RhPd12Pt3 (space group P4/mmm, No. 123) by r2SCAN -> average Bader charge of Rh 0.13 e, average Bader charge of Pd 0.05 e, average Bader charge of Pt -0.23 e
BaAg2SiTe2Se2 (space group C2, No. 5) by r²SCAN+rVV10 shifted to the HSE06 gap -> index of refraction along b at a wavelength of 589 nm 2.91, n (λ = 589 nm, E at 27° to a) 3.07, n at 589 nm along the indicatrix axis 15° from the crystallographic c axis 3.25
CsZnPuCl6 (space group P312, No. 149) by r²SCAN+rVV10 -> total magnetic moment per atom 0.56 μB per atom
La4Co3O10 (space group P21/c) by r²SCAN+U -> mean atomic volume 12.4 A^3/atom
Ru2MnGe (space group P4/mmm) by r2SCAN -> occupation n_4p per Ge atom 2.8, occupied Ge 4p band center relative to the Fermi level -4.67 eV
Cu2NiSiO5 (space group C2/m, No. 12) by r²SCAN+U -> Bader volume averaged over Cu sites 11.5 Å3, Bader volume averaged over Ni sites 9.2 Å3, Bader volume averaged over Si sites 2.9 Å3, Bader volume averaged over O sites 13.2 Å3
1T'-tungsten(IV) telluride (space group P21/m, No. 11) by r²SCAN+rVV10 (remark: metallic, and in good metals electrons carry most of the heat) -> ratio of bulk to shear moduli (K/G) 2.27, speed of sound (longitudinal) 2.70 km/s, transverse elastic wave velocity v_t 1.42 km/s, average sound velocity 1.59 km/s, Debye temperature (Θ_D) 159 K, κ_L,min 0.35 W m⁻¹ K⁻¹; vs lab value: WTe2 (Pmn21): Debye temperature = 134 K (from the heat capacity)
Tl2LaTbSe4 (space group P2/m) by r²SCAN+rVV10 -> m_e* 0.86 m_0
Mn2Ni4GaAl (space group P4/mmm, No. 123) by r2SCAN -> modulus of the gallium nuclear quadrupole coupling e²Qq/h 3.54 MHz, maximum gallium nuclear quadrupole resonance (NQR) frequency 1.77 MHz, V_zz at the Al nucleus 0.19 ×10²¹ V/m², asymmetry parameter of the electric field gradient at Al 0.00, modulus of the aluminum nuclear quadrupole coupling e²Qq/h 0.690 MHz, maximum aluminum nuclear quadrupole resonance (NQR) frequency 0.207 MHz
LiRh3Sn5 (space group Pbcm, No. 57) by r2SCAN -> closest Li–Rh contact distance 2.63 Å, closest Rh–Sn contact distance 2.64 Å
RbNaTcF6 (space group P-31c, No. 163) by r2SCAN -> V_zz at the Rb nucleus -2.93 ×10²¹ V/m², asymmetry parameter of the electric field gradient at Rb 0.00, modulus of the rubidium nuclear quadrupole coupling e²Qq/h 9.46 MHz, maximum rubidium nuclear quadrupole resonance (NQR) frequency 4.73 MHz, V_zz at the Na nucleus 0.63 ×10²¹ V/m², asymmetry parameter of the electric field gradient at Na 0.00
YSc2Pt2In3 (space group Amm2, No. 38) by r2SCAN -> bulk elastic modulus 96 GPa
PdSn3 (space group Cmce, No. 64) by r2SCAN -> average Bader charge of Pd -0.75 e, average Bader charge of Sn 0.25 e
CaSnVO5 (space group C2/c, No. 15) by r²SCAN+U -> total magnetic moment per atom 0.00 μB per atom
Li4AlCr3O8 (space group P2/m, No. 10) by HSE06 -> calculated electronic band gap 5.16 eV
GdPd2Ge (space group Pnma, No. 62) by r2SCAN -> occupation n_4s per Ge atom 1.3, occupied Ge 4s band center relative to the Fermi level -9.36 eV, occupation n_4p per Ge atom 3.0, occupied Ge 4p band center relative to the Fermi level -3.44 eV
K3NpTi2O8 (space group P-3m1, No. 164) by r²SCAN+U -> Np-site μ_spin magnitude (incl. SOC) 1.71 μ_B, total spin moment (SOC included) 1.90 μB per formula unit
Mn2P2S7 (space group C2, No. 5) by r2SCAN -> bulk elastic modulus 26 GPa
NdMgNi4 (space group F-43m, No. 216) by r2SCAN -> bulk elastic modulus 126 GPa
barium selenate (space group I41/a, No. 88) by HSE06 -> calculated lowest direct bandgap 6.13 eV, calculated E_g (with SOC) 5.98 eV
ordered Ba0.125Sr0.5Ca0.375 (space group P4/nmm, No. 129) by r2SCAN -> formation energy 0.01 eV atom⁻¹
AlNbO4 (space group Pbcn) by r2SCAN -> elastic stiffness constant C11 388 GPa, elastic stiffness constant C12 176 GPa, elastic stiffness constant C13 181 GPa, elastic stiffness constant C22 413 GPa, elastic stiffness constant C23 164 GPa, elastic stiffness constant C33 400 GPa
Ca2VN3 (space group Cmc21, No. 36) by r2SCAN -> m_e* 2.20 m_0
ScSnF7 (space group P21, No. 4) by r2SCAN -> Bader volume averaged over Sc sites 8.1 Å3, Bader volume averaged over Sn sites 9.2 Å3, Bader volume averaged over F sites 14.1 Å3